* intermetallic IrCuAl₆ (#187): PET-OMat-S (machine-learned potential) average volume per atom 15.7 Å^3/atom
* yttrium scandium aluminum nitride (YSc₂Al₂N₅) (#166): PET-OMat-S (machine-learned potential) elastic constant C44 115.0 GPa
* rosiaite-type O₆PbSb₂: r2SCAN average volume per atom 14.7 Å^3/atom [observed: volume 14.54 Å³/atom (diffraction)]
* iridium palladium germanide (IrPdGe) (#194): PBEsol average volume per atom 14.3 Å^3/atom
* pre-perovskite O₃PbTi (#87): MACE-MPA-0 (machine-learned potential) average volume per atom 15.4 Å^3/atom [observed: volume 14.65 Å³/atom (293 K, diffraction)]
* intermetallic AlCoPtNi (#25): PBEsol mass density 11.47 g/cm3, mean NN distance 2.533 angstrom, a-axis length 2.668 angstrom, lattice parameter b 3.549 angstrom, unit-cell parameter c 5.193 angstrom, mean distance between the aluminum site and the 12 closest atoms 2.579 angstrom
* HfRuN2 (P4/mmm): RPBE density of electronic states g(E) within roughly 0.2 eV on either side of the Fermi level 0.693 states/eV per atom, average Fermi velocity 3.241 10⁵ m/s, electron spin polarization in an energy window around EF -40.83 %, largest single-site spin moment (m_max) 0.458 Bohr magnetons
* tin lead silicide (SnPbSi₁₄) (#111), same cell size and shape as SnGeSi₁₄: PBEsol (remark: without LO-TO splitting) ω_max(Γ) 486 cm^-1
* PtCoGeSi (Pmn21): MACE-MPA-0 (machine-learned potential) G_VRH 70.03 GPa, VRH-averaged elastic modulus E 183.8 GPa
* Cd₂S₃SeZn₂ (#6): r²SCAN+D3(BJ) (remark: doubtful: it includes the strain energy of another functional's geometry) E_f -0.84 eV per atom
* ordered Sn₀.₂₅Si₀.₇₅C (#156): PBE theoretical minimum direct energy gap 2.561 eV
* barium strontium hafnium oxide (BaSrHf₂O₆) (#123), ε_biax = +3% in the (001) plane, all other strains zero: PBEsol theoretical band gap 3.37 eV
* MoReS₂Te₂ (#156): PBE theoretical band gap 0.00 eV
* ordered In₀.₅Al₀.₅ (#166): PBE (remark: doubtful) average Fermi velocity 13.75 10⁵ m/s
* wurtzite Si₀.₅Ge₀.₅ (#186): MS2 compression modulus 88 GPa
* GeN₂OSi (#8): LDA (remark: doubtful) direction-averaged hole mass mh (harmonic mean) 2.801 m_e
* barium indium tantalum oxide (Ba₂InTaO₆) (#123), biaxially strained by -1% in the (110) plane: HSE06@PBE theoretical band gap 2.21 eV
* SrSbSe2Br, sheet: PBE work function 4.61 eV
* N₄Si₂Zr (#6), under uniaxial strain of -2.4% in the [010] direction: PET-OMat-S (machine-learned potential) average volume per atom 12.2 Å^3/atom
* MnFeNi6 (P4/mmm): WC density of electronic states g(E) within roughly 0.2 eV on either side of the Fermi level 0.732 states/eV per atom, electron spin polarization in an energy window around EF -38.64 %, largest single-site spin moment (m_max) 3.266 Bohr magnetons
* copper nickel titanium oxide (CuNiTi₂O₆) (#146): PBE density of electronic states g(E) within roughly 0.2 eV on either side of the Fermi level 0.419 states/eV per atom, electron spin polarization in an energy window around EF -95.18 %, largest single-site spin moment (m_max) 1.567 Bohr magnetons
* Al₂AsB₂N₃ (#25): rev-vdW-DF2 E_f -0.37 eV per atom
* MoSe₃TeW (#1), under uniaxial strain of +2% in the [001] direction: r²SCAN+rVV10 average electron effective mass 0.73 m_e
* B₃Mn₄O₁₀Sc (#8): PBE+U largest single-site spin moment (m_max) 4.640 Bohr magnetons